DFT results

Formula; Symmetry; System; Functional; Cell volume per atom [Å^3/atom]; measured
PdNi₃Sn₂Si₂; Pm, No. 6; -1% biaxial strain in the (001) plane; PBEsol; 14.9; -
Sc₂InN₃; P-3m1, No. 164; -; PET-MAD-S 1.6 (machine-learned potential); 11.7; -
Zr₂OsCu; P4/mmm, No. 123; +1.6% uniaxial strain along [110]; PBE; 17.7; -
Sn₂GeTe₃; P-3m1, No. 164; +1% biaxial strain in the (11-20) plane; PET-MAD-S 1.6 (machine-learned potential); 30.9; -
platinum (Pt); Fm-3m, No. 225; at 12 GPa; MEAM (force field); 14.5; Pt (Fm-3m) at ambient pressure: volume = 15.08 Å³/atom (diffraction)
In₂GaAl₂P₅; Cm, No. 8; +1.5% biaxial strain in the (100) plane; PBEsol; 22.6; -
Si4Ge2CSn; P3m1; P3m1 order with 23% unlike pairs; PET-MAD-S 1.6 (machine-learned potential); 19.6; -
Hf4Tl3; P6/mmm; -; PBEsol; 21.7; -
Pt₃Bi₂Se₂; I2₁3, No. 199; -; MACE-MPA-0 (machine-learned potential); 23.3; -
InGaN2; P4/mmm; at 5 GPa; PBEsol+D3(BJ); 10.7; -
SnGeSe₄; P-3m1, No. 164; +2.4% uniaxial strain along [0001]; rev-vdW-DF2; 24.8; -
Sn₃GeSe₈; P-3m1, No. 164; -; PET-MAD-S 1.6+D3(BJ) (machine-learned potential); 25.3; -
GeSiO4; P321; -; LDA; 15.7; -
wurtzite GaP; P63mc; +0.5% uniaxial strain along [1-100]; GFN1-xTB (tight binding); 22.6; unstrained GaP (F-43m): volume = 20.24 Å³/atom (diffraction)
Li₆Hf₂O₇; C2/c, No. 15; +3% biaxial strain in the (001) plane; PET-OMat-S (machine-learned potential); 10.9; -
NbWS2Se2; P-6m2; -; rev-vdW-DF2; 20.0; -